{"compound": "rhombohedral ZrLi2TeO6", "space_group": "R3", "method": "DFT-r2SCAN", "static permittivity": 19.7}
{"compound": "trigonal K2TeO3", "space_group": "P-3", "method": "r²SCANh", "static permittivity": 6.5}
{"compound": "monoclinic SnTbO3Cl", "space_group": "C2/m", "method": "r²SCANh", "static permittivity": 9.8}
{"compound": "cubic Y2O3", "space_group": "Ia-3", "expt.": "static permittivity = 15 (cubic)", "method": "r²SCANh", "static permittivity": 12.3}
{"compound": "ilmenite-type MgGeO3", "expt.": "MgGeO3 (Pbca): static permittivity = 6.8 (polycrystal, microwave dielectric measurement)", "method": "DFT-r2SCAN", "static permittivity": 10.2}
{"compound": "tetragonal MnAg2GeS4", "space_group": "I-4", "method": "r²SCAN, with HSE06's ε∞", "static permittivity": 8.3}
{"compound": "tetragonal Ge3Si", "space_group": "P-4m2", "method": "r²SCANh", "static permittivity": 13.6}
{"compound": "ZnInGaTe4", "space_group": "I-4", "method": "r²SCANh", "static permittivity": 11.1}